Computed values

V2Rh4O9 (Pbam) was studied in PBE+U, where its volume equals 11.9 Å³/atom.
4H-zinc selenide was studied in PET-MAD-S 1.6 (machine-learned potential), where its volume equals 22.8 Å³/atom. In experiments on ZnSe (F-43m), the volume is 22.76 Å³/atom (diffraction).
Within LDA, rutile-type silica is found to have a volume of 7.6 Å³/atom. In the lab, it shows a volume of 7.75 Å³/atom (diffraction).
ordered MnGa0.5Al0.5Ge (P4mm) was studied in MACE-MPA-0 (machine-learned potential), where its volume equals 14.9 Å³/atom.
Within PBE+D3(BJ), CsCl-type LiAu (Pm-3m) is found to have a volume of 14.1 Å³/atom.
Within rigid-ion Morse (force field), Li2Sn2O5 (Ccc2) (+0.5% [010] uniaxial strain) is found to have a volume of 15.7 Å³/atom.
CaGe (Cmcm) was studied in PET-OMat-S (machine-learned potential), where its volume equals 25.1 Å³/atom.
RbLaZr2O6 (Amm2) (+2.4% isotropic strain within the (001) plane) was studied in PET-MAD-S 1.6 (machine-learned potential), where its volume equals 14.8 Å³/atom.
Within PW91, GeSb2Te4 (I-4m2) is found to have a volume of 32.5 Å³/atom.
stannite Cu2ZnGeTe4 (+0.8% isotropic strain within the (001) plane) was studied in LDA, where its volume equals 25.8 Å³/atom.
Within PET-MAD-S 1.6 (machine-learned potential), TiB (Pnma) (-1% biaxial strain in the (001) plane) is found to have a volume of 10.5 Å³/atom. Experiment gives unstrained TiB (Pnma) a volume of 10.67 Å³/atom (diffraction).
cubic BTO (under 4 GPa) was studied in LDA, where its volume equals 12.1 Å³/atom. Measurements on BaTiO3 (Pm-3m) at ambient pressure find a volume of 12.89 Å³/atom (diffraction).
NbWO4 (Cmmm) was studied in GGA-PBE, where its volume equals 11.6 Å³/atom.
Within GGA-PBE, BaNd2MnS5 (I4/mcm) is found to have a volume of 23.8 Å³/atom. As measured, it has a volume of 23.64 Å³/atom (diffraction).
Within PET-OMat-S (machine-learned potential), MgLi5P (P4/mmm) is found to have a volume of 18.5 Å³/atom.
ordered Sn0.5Ge0.25Si0.25O2 (Pm) (-1.5% isotropic strain within the (001) plane) was studied in rigid-ion Morse (force field), where its volume equals 10.2 Å³/atom.
Within GGA-PBEsol, ordered GaAs0.875P0.125 (P3m1) (-1.6% isotropic strain within the (0001) plane) is found to have a volume of 21.7 Å³/atom.
Within SevenNet-0 (machine-learned potential), SiSn (Cm) (-0.75% uniaxial strain along [010]) is found to have a volume of 27.1 Å³/atom.
Cs2SiP2 (Ibam) (-1.5% [010] uniaxial strain) was studied in GGA-PBEsol, where its volume equals 31.6 Å³/atom. Experimentally, unstrained Cs2SiP2 (Ibam) has a volume of 32.66 Å³/atom (diffraction).
Within GFN1-xTB (tight binding), MoRu11 (R32) is found to have a volume of 14.5 Å³/atom.
Within GGA-PBEsol, In3GaAl2Sb6 (P3m1) is found to have a volume of 31.6 Å³/atom.
RuIr3O8 (R-3) was studied in GGA-PBEsol, where its volume equals 9.6 Å³/atom.
In2GaPSb2 (I-4m2) was studied in PET-OMAD-S (machine-learned potential), where its volume equals 29.3 Å³/atom.
Within GGA-PBE, VRh3Co3As4 (P-6m2) is found to have a volume of 14.1 Å³/atom.
Within SevenNet-l3i5+D3(BJ) (machine-learned potential), ordered NbZr0.5Ti0.5O4 (P-42m) is found to have a volume of 10.7 Å³/atom.
ordered CdSe0.5Te0.5 (R3m) was studied in Stillinger-Weber (force field), where its volume equals 30.7 Å³/atom.
ordered In0.5Ga0.5As0.5Sb0.5 (R3m) (+3.6% isotropic strain within the (0001) plane) was studied in MACE-MPA-0 (machine-learned potential), where its volume equals 31.7 Å³/atom.
Within PET-OMAD-S (machine-learned potential), Al6NP3Sb2 (P3m1) (at 3 GPa) is found to have a volume of 20.3 Å³/atom.
Within GGA-PBEsol, Ba3ZrSn2O9 (P-3m1) is found to have a volume of 14.3 Å³/atom.
ordered W0.5Mo0.5SSe (P-6m2) (+3.6% isotropic strain within the (0001) plane) was studied in MACE-MPA-0+D3(BJ) (machine-learned potential), where its volume equals 20.4 Å³/atom.
rock-salt vanadium nitride (Fm-3m) was studied in r2SCAN+rVV10, where its volume equals 8.6 Å³/atom. Experiment gives it a volume of 8.77 Å³/atom (diffraction).
zinc-blende germanium carbide (F-43m) (+3% isotropic strain within the (001) plane) was studied in GFN1-xTB (tight binding), where its volume equals 12.9 Å³/atom.